## Bi2CuInO6 [P21/c]
r²SCAN+rVV10 results
calculated Eg: 0.21 eV

## ZnGeSiO5 [P21]
r2SCAN results
net magnetic moment μ: 0.00 Bohr magnetons per atom

## BiCrBPTe6 [P1]
r²SCAN+rVV10 results
density: 6.11 g/cm3
formation energy ΔEcp relative to the most competing phases: 100 meV per atom
cohesion energy: 3.30 eV per atom

## In2BiSb [Cmmm]
r²SCAN+rVV10 results
density: 6.08 g/cm3
formation energy ΔEcp relative to the most competing phases: 80 meV per atom
cohesion energy: 2.70 eV per atom
N(EF): 0.00 per eV per atom

## V7NbO8 [I-42m], (110) slab
r2SCAN results
remark: may be polar
surface energy γ: 1.28 J/m2

## Ti2HfN4 [P4122]
r2SCAN results
ΔHf: -1.64 eV per atom

## FeP3N6 [P-1]
r²SCAN+rVV10 results
calculated Eg: 1.16 eV

## perovskite VKF3, start: r²SCAN
DFT (r²SCAN) results
r²SCAN bandgap before the G₀W₀ correction: 2.27 eV

## BaCoInO4 [P21/m]
r²SCAN+U results
calculated Eg: 0.37 eV

## 2H-WS2 [P63/mmc], (0001) slab
r²SCAN+rVV10 results
VBM depth below vacuum: 5.53 eV
experiment: WS2 (R3m): ionisation energy = 5.74 eV (film, 1 layer)

## FeBSe3 [Pnma]
r²SCAN+rVV10 results
density: 2.95 g/cm3
formation energy ΔEcp relative to the most competing phases: 150 meV per atom
cohesion energy: 4.02 eV per atom

## BiGaO5C [P21/c]
r²SCAN+rVV10 results
density: 6.86 g/cm3
formation energy ΔEcp relative to the most competing phases: 5 meV per atom

## V6AsP [F4132]
r2SCAN results
bulk modulus K: 216 GPa

## CuSrAsF7 [P21/m]
r2SCAN results
density: 3.62 g/cm3
formation energy ΔEcp relative to the most competing phases: 38 meV per atom
cohesion energy: 4.17 eV per atom

## HfZr4C4 [I4/m], no spin
r2SCAN results
ΔHf: -0.94 eV per atom

## BiLa6O12 [R-3]
r2SCAN results
shear strain at peak stress: 20 %
peak shear stress of the perfect crystal on (001) along the a axis: 8.8 GPa

## Be2SiO4 [P21/m]
r2SCAN results
calculated Eg: 5.94 eV
experiment: Be2SiO4 (R-3): band gap = 8.5 eV (single crystal, 300 K, estimate from VUV reflection and luminescence excitation spectra)

## RuSF2 [P21/c]
r²SCAN+rVV10 results
ΔHf: -1.42 eV per atom

## TiCu2Te2 [P-3m1]
HSE06+D3 results
ΔHf: -0.35 eV per atom

## MnBiF6 [P-1]
r²SCAN+U+rVV10 results
ΔHf: -2.68 eV per atom

## IrOs3U2 [P63/mmc]
r2SCAN results
modulus of rigidity (G): 21 GPa
modulus of elasticity: 60 GPa

## ReCr2SrO6 [R-3]
r²SCAN+U results
remark: the magnetic order is undecided
maximum atomic magnetic moment μ_max: 2.39 Bohr magnetons
net magnetization: 0.26 T
ferromagnetic stabilization energy relative to the lowest competing magnetic order: -89 meV per magnetic atom

## Bi3O2S2Cl [I4mm]
HSE06 results
calculated smallest direct gap: 1.25 eV

## BaVC [P2/c]
r2SCAN results
density: 4.17 g/cm3
formation energy ΔEcp relative to the most competing phases: 85 meV per atom
cohesion energy: 5.11 eV per atom
N(EF): 0.52 per eV per atom

## Zr2InSiN5 [P2/c]
r2SCAN results
density: 5.90 g/cm3
formation energy ΔEcp relative to the most competing phases: 31 meV per atom
cohesion energy: 5.97 eV per atom

## V2ZrO5 [Cmcm]
r²SCAN+U+rVV10 results
volume: 12.3 Å³/atom

## B2O3 [Cmc21]
diffusion Monte Carlo on cohesion (with LDA's fixed nodes) results
cohesive energy E_coh from diffusion quantum Monte Carlo: 6.67 eV per atom
experiment: B2O3 (phase not stated): cohesive energy = 748.81 kcal/mol (single crystal, 0 K)

## SiSb4 [P-3m1]
r²SCAN+rVV10 results
density: 5.94 g/cm3
formation energy ΔEcp relative to the most competing phases: 61 meV per atom
cohesion energy: 3.14 eV per atom
N(EF): 0.18 per eV per atom

## Mo5B3 [I4/mcm], (102) slab
r2SCAN results
WF: 4.41 eV

## V2O5 [C2/m]
r2SCAN results
electronic part of the relative permittivity at the r²SCAN level: 4.75
experiment: V2O5 (Pmmn): electronic permittivity = 4

## GaCu3O3 [C2/m]
r2SCAN results
ΔHf: -1.02 eV per atom

## NaRuO2F2 [P-421m]
r2SCAN results
net magnetic moment μ: 0.00 Bohr magnetons per atom